| crystal | space group | system | theory | remark | result | measured |
|---|---|---|---|---|---|---|
| CaSnO3 | R-3 | - | r2SCAN+D3(BJ) | - | average electronic part of the relative permittivity 3.577; directionally averaged long-wavelength refractive index 1.891; optical birefringence (extraordinary minus ordinary) -0.084 | - |
| SrMg2InSn | I4mm | - | PET-OMAD-S (machine-learned potential) | - | second-order elastic constant C44 26.62 GPa; Poisson's ratio from the Hill-averaged bulk and shear moduli 0.260; aggregate compressional wave velocity VP 3.848 km s⁻¹; polycrystalline transverse sound velocity 2.192 km s⁻¹; Debye temperature from elastic constants 241.0 K | - |
| Pd4Pt2Ge3 | Amm2 | - | HISS | doubtful: the cell and its end members may not have kept one structure | enthalpy of mixing ΔH_mix from the P-62m end members Pt2Ge and Pd2Ge -41.41 meV per atom | - |
| Ca3InAsO3 | P63/mmc | - | DFT (r2SCAN) | - | crystal density 3.294 g/cm³; average nearest-neighbor distance ⟨dNN⟩ 2.252 Å; a-axis length 5.986 Å; lattice constant c 11.63 Å; mean distance between the indium site and the 3 closest atoms 1.940 Å | - |
| TaVGe2Si2 | C2/m, No. 12 | - | DFT (PBEsol) | - | B0 170 GPa | - |
| MgInBr2Cl | P4/mmm, No. 123 | under uniaxial strain of +3% in the [110] direction, other dimensions fixed | HSE06+BSE | - | BSE refractive index at 589 nm 2.407 | - |
| NaAg3ZrTe4 | P-43m, No. 215 | - | DFT (PBEsol) | without LO-TO splitting | top zone-centre optical mode 238 1/cm | - |
| α-lead(II) fluoride | Pnma, No. 62 | - | PET-OMAD-S (machine-learned potential) | - | B0 47 GPa | bulk modulus 47 GPa (cotunnite type, orthorhombic, high-pressure synchrotron powder XRD) |
| BaTiS3 | R-3c | - | hybrid DFT (HSE06) | - | computed band gap 0.71 eV | BaTiS3 (quasi-1D hexagonal, P63cm): band gap 0.35 eV (polarised infrared transmission) |
| Mg3Nb2O8 | R-3m, No. 166 | - | RPA@r2SCAN | - | formation energy from the elements -2.87 eV/atom | - |
| Mo2Ge | P4/nmm, No. 129 | - | DFT (r2SCAN) | without LO-TO splitting | top zone-centre optical mode 264 1/cm | - |
| SnCdSe2 | P-4m2 | - | DFT (PBEsol) | without LO-TO splitting | top zone-centre optical mode 180 1/cm | - |
| beta-silicon nitride | - | shear strain of +3.38% between the [0001] and [11-20] directions | PET-OMAD-S (machine-learned potential) | - | lowest optical phonon frequency at Γ (imaginary shown as negative) 170.8 1/cm | - |
| NbNiSn | F-43m | at 3 GPa | HSE12s | - | electronic DOS in a window of about ±0.2 eV centered on the Fermi energy 0.706 states/eV per atom; ⟨vF⟩ 3.669 10⁵ m/s | - |
| RuNO2F6 | Cmmm, No. 65 | under 6 GPa | CHGNet 0.3.0+D3(BJ) (machine-learned potential) | - | cell volume per atom 11.0 Å^3/atom | - |
| Pb4CdSTe4 | R-3m, No. 166 | under 8 GPa | DFT (PBEsol) | - | cell volume per atom 26.9 Å^3/atom | - |